LuScCF2 (C2/m, #12) by r2SCAN+D3(BJ) => V/N 14 A^3/atom
barium orthogermanate (Ba2GeO4) (I4/mmm, #139), -1% axial strain in the [001] direction by rigid-ion Morse (force field) => V/N 15 A^3/atom
LaIn2BiTe2S2 (P2/m, #10) by DFT-PBEsol => V/N 31 A^3/atom
SrCa3Cl4Br4 (Cm, #8) by DFT-r2SCAN => V/N 30 A^3/atom
BeZnSn2As4 (I-4, #82) by DFT-r2SCAN => V/N 24 A^3/atom
SnMoS3Te (P3m1, #156) by rVV10 => V/N 23 A^3/atom
lead metaniobate (PbNb2O6) (C2/m, #12) by AM05 => V/N 15 A^3/atom; vs expt.: PbNb2O6 (R3m): volume 13.62 Å³/atom (diffraction)
BaAg2F8 (I422, #97) by optB88-vdW => V/N 18 A^3/atom